Simulation summary

At the DFT (LDA) level, Sc2Mn2Ga2C (#12) (pressure: 20 GPa) shows a mean atomic volume of 12 A^3/atom.
At the DFT-PBEsol level, Sb4Te4Se3S (#1) ([010] axis strained uniaxially by -1%) shows a mean atomic volume of 29 A^3/atom.
At the DFT-r2SCAN level, NaSn2As2 (#166) shows a mean atomic volume of 26 A^3/atom. Experiment gives it a volume of 25.55 Å³/atom (diffraction).
At the r2SCAN+D4 level, C6H5FN2 (P-1) (at 1.5 GPa) shows a mean atomic volume of 9 A^3/atom.